First-principles data

* hexagonal Ni6Ge2P [#189]: PBEsol magnetic moment per atom 0.00 μB per atom
* triclinic CrTl2CsTe3 [#1]: r2SCAN (remark: the magnetic order is undecided) magnetic moment per atom 0.43 μB per atom
* orthorhombic Be3OsB2 [#44]: r2SCAN volume 7.8 A^3/atom
* Li2TlLaO4 [I-42m]: r2SCAN E_form -2.11 eV atom⁻¹
* monoclinic Al2SiO5 [#9]: r2SCAN0 calculated E_g 9.29 eV [observed: Al2SiO5 (Pnma): band gap 9.1 eV (single crystal, XPS valence edge plus core-level electron energy loss onset)]
* monoclinic GaNaH3 [#14]: r2SCAN calculated E_g 3.48 eV
* orthorhombic TiMgCu2S4 [#31]: r2SCAN volume 19.6 A^3/atom
* rhombohedral BiFeO3 [R3c]: r2SCAN+rVV10 volume 12.2 A^3/atom [observed: volume 12.36 Å³/atom (296 K, diffraction)]
* tetragonal SnMgCs2Po4 [#121]: r2SCAN+rVV10 volume 40.9 A^3/atom
* NaSbS2 [Fdd2]: r2SCAN+rVV10 volume 23.1 A^3/atom [observed: NaSbS2 (P-1): volume 23.95 Å³/atom (diffraction)]
* GdAcIr3Ga [R3m]: r2SCAN (remark: the magnetic order is undecided) site magnetic moment (max.) 7.04 Bohr magnetons, μ_0M_s 0.72 T, abs(P(E_F)) 8 %, min(E_non-FM) − E_FM 0.0 meV per magnetic atom
* BaEuAl4O8 [P-31m]: r2SCAN (remark: the magnetic order is undecided) magnetic moment per atom 0.50 μB per atom